Pb3Bi2S6 (Cmcm); BLYP; average volume per atom 28.7 Å^3/atom [experiment: volume = 25.89 Å³/atom (diffraction)]
LaNi<sub>12</sub>B<sub>6</sub> (lanthanum nickel boride) (Cmc2<sub>1</sub>); PBE0; average volume per atom 10.1 Å^3/atom [experiment: volume = 10.37 Å³/atom (diffraction)]
B20 chromium monosilicide; RPBE; average volume per atom 12.4 Å^3/atom [experiment: volume = 12.33 Å³/atom (diffraction)]
K<sub>3</sub>B<sub>6</sub>O<sub>10</sub>Cl (KBOC) (R3m); vdW-DF3-opt2; average volume per atom 12.9 Å^3/atom [experiment: volume = 12.91 Å³/atom (293 K, diffraction)]
Ba<sub>2</sub>HgS<sub>5</sub> (barium mercury sulfide) (Pnma); r²SCAN+rVV10; average volume per atom 27.4 Å^3/atom [experiment: volume = 27.67 Å³/atom (293 K, diffraction)]
SnP2S6 (R3); PBE+D3; average volume per atom 22.1 Å^3/atom
perovskite samarium scandium oxide; HSEsol; average volume per atom 12.3 Å^3/atom [experiment: volume = 12.70 Å³/atom (diffraction)]
NaYbS<sub>2</sub> (sodium ytterbium sulfide) (R-3m); r²SCANh; average volume per atom 21.8 Å^3/atom [experiment: volume = 22.07 Å³/atom (diffraction)]
Y<sub>5</sub>Si<sub>3</sub> (yttrium silicide) (P6<sub>3</sub>/mcm); PET-OMat (a learned potential that was trained on PBE), at its own relaxed structure and not DFT's; average volume per atom 24.6 Å^3/atom
CsErZnSe<sub>3</sub> (cesium erbium zinc selenide) (Cmcm); PBEsol; average volume per atom 28.7 Å^3/atom [experiment: volume = 29.45 Å³/atom (153 K, diffraction)]
NbF<sub>5</sub> (niobium(V) fluoride) (C2/m); HSE06+D3; average volume per atom 14.5 Å^3/atom [experiment: volume = 14.72 Å³/atom (diffraction)]
A15 Nb<sub>3</sub>Pb; BEEF-vdW; average volume per atom 19.5 Å^3/atom [experiment: volume = 18.96 Å³/atom (diffraction)]
FeGa3 (P42/mnm); PBEsol; average volume per atom 15.4 Å^3/atom [experiment: volume = 16.12 Å³/atom (diffraction)]
SbTeI (antimony telluride iodide) (C2/m); PBEsol; average volume per atom 34.4 Å^3/atom [experiment: volume = 34.63 Å³/atom (diffraction)]
B1 calcium monoselenide; PET-MAD (a learned potential that was trained on r²SCAN), at its own relaxed structure and not DFT's; average volume per atom 26.2 Å^3/atom
LuNi<sub>2</sub>B<sub>2</sub>C (lutetium nickel borocarbide) (I4/mmm); RPBE; average volume per atom 10.8 Å^3/atom
corundum-type Mg<sub>4</sub>O<sub>9</sub>Ta<sub>2</sub>; PBE+D3; average volume per atom 10.8 Å^3/atom [experiment: volume = 10.82 Å³/atom (diffraction)]
pyrochlore O<sub>7</sub>Sn<sub>2</sub>Ta<sub>2</sub>; r²SCAN+D4; average volume per atom 13.6 Å^3/atom [experiment: volume = 13.08 Å³/atom (diffraction)]
alpha-aluminum oxide hydroxide; PBE0; average volume per atom 7.3 Å^3/atom [experiment: volume = 7.38 Å³/atom (diffraction)]
B2 HoRh; vdW-DF3-opt2; average volume per atom 19.2 Å^3/atom [experiment: volume = 19.44 Å³/atom (diffraction)]
EuGeK<sub>2</sub>Se<sub>5</sub> (P2<sub>1</sub>/c); HSE06+D3; average volume per atom 27.4 Å^3/atom [experiment: volume = 29.22 Å³/atom (167 K, diffraction)]
Cd2SiO4 (Fddd); r²SCAN+rVV10; average volume per atom 12.4 Å^3/atom
BaGa<sub>2</sub>O<sub>8</sub>Si<sub>2</sub> (C2/c); r2SCAN; average volume per atom 14.8 Å^3/atom [experiment: volume = 14.66 Å³/atom (diffraction)]
SmAlO<sub>3</sub> (samarium orthoaluminate) (Pnma); SCAN; average volume per atom 10.4 Å^3/atom [experiment: volume = 10.46 Å³/atom (diffraction)]
Ga<sub>2</sub>Sn<sub>2</sub>S<sub>5</sub> (gallium tin sulfide) (Pna2<sub>1</sub>); vdW-DF2; average volume per atom 27.0 Å^3/atom [experiment: volume = 23.33 Å³/atom (diffraction)]
B2 CuZn; PBE; average volume per atom 13.0 Å^3/atom [experiment: volume = 12.77 Å³/atom (diffraction)]
CrF<sub>3</sub> (chromium trifluoride) (R-3c); r²SCAN+rVV10; average volume per atom 11.3 Å^3/atom
cotunnite-type strontium dihydride; PBE0; average volume per atom 14.8 Å^3/atom [experiment: volume = 14.93 Å³/atom (293 K, diffraction)]
C (Fd-3m); PBE; average volume per atom 5.7 Å^3/atom [experiment: volume = 5.67 Å³/atom (323 K, diffraction)]
MnBr<sub>2</sub> (manganese dibromide) (P-3m1); MACE-MPA-0 (a learned potential that was trained on PBE), at its own relaxed structure and not DFT's; average volume per atom 29.8 Å^3/atom
Ba(IO<sub>3</sub>)<sub>2</sub>·H<sub>2</sub>O (C2/c); LAK; average volume per atom 15.2 Å^3/atom [experiment: volume = 14.91 Å³/atom (diffraction)]
MnSO<sub>4</sub> (manganese sulphate) (Cmcm); HSEsol; average volume per atom 11.9 Å^3/atom [experiment: volume = 12.09 Å³/atom (diffraction)]